Computed values

PBEsol gives tetragonal AgTaF6 (silver tantalum fluoride) (P42/mcm) an atomic volume of 14.8 Å³ per atom. Experiment gives it a volume of 14.98 Å³/atom (diffraction).

MACE-MPA-0 (machine-learned potential) gives tetragonal ZrPtGe2 (zirconium platinum germanide) (P4/nmm) (under an applied pressure of 8 GPa) an atomic volume of 16.8 Å³ per atom.

HSE06 gives tetragonal CSi4 (I41/amd) a bulk modulus K of 126 GPa.

DD-PBE0 predicts that CuPN2 (I-42d) (-0.8% biaxial strain in the (100) plane) has a calculated VBM–CBM gap of 3.17 eV.

PBEsol predicts that Zn2STe (I-42d) has a calculated VBM–CBM gap of 1.44 eV. When ZnS0.5Te0.5 (alloy) is measured, the band gap is 2.36 eV.

SevenNet-0 (machine-learned potential) gives monoclinic Co-Pt compound Co8Pt3 (C2/m) an atomic volume of 12.4 Å³ per atom.

WC gives monoclinic Cs4NaLiB2P4 (Cm) a conduction-band effective mass of 0.51 m_0.

PBEsol predicts that orthorhombic Hf-Ga-Al compound Hf3Ga3Al2 (Pmmm) has an atomic volume of 17.4 Å³ per atom.

WC gives tetragonal LaPtGaN (lanthanum platinum gallium nitride) (P4/nmm) (ε_[100] = +1.2%, uniaxial) a density of states within about 0.2 eV of the Fermi energy of 0.334 states/eV per atom.

r²SCAN+D3(BJ) predicts that triclinic C11H13ClN2O (P-1) (remark: doubtful) has a conduction-band effective mass of 5.13 m_0.

PBEsol gives orthorhombic WPdSi (tungsten palladium silicide) (Pnma) a bulk modulus K of 241 GPa.

GFN1-xTB (tight binding) predicts that Cu (Im-3m) has an atomic volume of 14.1 Å³ per atom. Measurements on Cu (Fm-3m) find a volume of 11.79 Å³/atom (293 K, diffraction).

r²SCAN+D3(BJ) gives WCl6 (R-3) an atomic volume of 25.3 Å³ per atom. As measured, it has a volume of 25.50 Å³/atom (diffraction).

BEEF-vdW predicts that orthorhombic Ir2Pd2CoNi3Si4 (Amm2) has a density of states within about 0.4 eV of the Fermi energy of 0.554 states/eV per atom.

PBEsol predicts that trigonal In3Al3P5Sb (P3m1) has a ΔH_f of -0.27 eV per atom.

HSE06 predicts that orthorhombic Y2GaAl4Si (yttrium gallium aluminum silicide) (Amm2) ((001) in-plane biaxial strain of -1.5%) (remark: doubtful) has a strain energy of 1.460 meV atom⁻¹.

PBE+U gives orthorhombic La3Co2O7 (lanthanum cobalt oxide) (Cmcm) a maximum spin magnetic moment on a single atom of 2.370 μB.

SevenNet-l3i5 (machine-learned potential) gives HfTiNi2Si2 (Amm2) (remark: doubtful: it relaxed to a cell whose proportions differ from the given one's by over 8%) an atomic volume of 14.4 Å³ per atom.

SevenNet-0 (machine-learned potential) predicts that monoclinic MoPdSe4 (molybdenum palladium selenide) (P21/c) has a bulk modulus K of 80 GPa.

rSCAN predicts that hexagonal Hf-Zr compound HfZr (P-6m2) ((0001) in-plane biaxial strain of +3%) has a density of states within about 0.2 eV of the Fermi energy of 0.763 states/eV per atom, a ⟨v_F⟩ of 3.915 10⁵ m/s, a strain energy of 24.12 meV atom⁻¹ and an average of the two in-plane principal stresses (tension taken as positive) of 5.449 GPa.

PBEsol predicts that orthorhombic Fe-Co-Ga compound Fe14CoGa (Cmmm) has a unit-cell edge length a of 5.643 angstrom, a lattice parameter b of 7.927 angstrom, a lattice parameter c of 7.927 angstrom, a ρ_calc of 8.528 g/cm^3 and a mean nearest-neighbour distance of 2.419 angstrom.

PBEsol gives CdHgSeTe (P4/nmm) a ΔH_f of -0.23 eV per atom.

MACE-MPA-0 (machine-learned potential) gives trigonal SrTlO6Br (P312) (remark: without LO-TO splitting) a top zone-centre optical mode of 577 1/cm.

r2SCAN gives orthorhombic Nb-Cu-Al compound NbCu3Al (Cmcm) (ε_[001] = -0.75%, uniaxial) a longest Nb–neighbour distance in the first coordination sphere of 3.282 angstrom and an average transverse strain of 0.323 %.

B3LYP predicts that orthorhombic In3AlSb4 (indium aluminum antimonide) (Amm2) has a calculated lowest direct bandgap of 0.948 eV.

r2SCAN predicts that tetragonal Ti-Ta-Al compound Ti4TaAl5 (P4/mmm) ((001) in-plane biaxial strain of -0.8%) has an atomic volume of 16.0 Å³ per atom.

PBEsol gives tetragonal Y-Zn-Ga compound Y3ZnGa2 (I4/mmm) ((001) in-plane biaxial strain of -3%) an atomic volume of 21.4 Å³ per atom.

HSE03 predicts that WC-type MoC has a calculated VBM–CBM gap of 0.00 eV. Experimentally, MoC (phase not stated) has a band gap of 0 eV (a metal, no gap).

CHGNet 0.3.0 (machine-learned potential) predicts that rhombohedral CuFe2IO6 (R3) (remark: not the ground state; without LO-TO splitting) has a top zone-centre optical mode of 661 1/cm.

LDA gives Ag12In3Sn (P4/mmm) a density of states within about 0.4 eV of the Fermi energy of 0.299 states/eV per atom.

PBEsol gives Al2Sc3Ga2N7 (I4mm) (remark: doubtful: the gap is so narrow that the bands may be inverted) a reciprocal of the direction-averaged inverse hole effective mass of 0.327 m_0.

HSE06 predicts that monoclinic Si2H7NS (Cc) (remark: doubtful) has a reciprocal of the direction-averaged inverse hole effective mass of 1.726 m_0.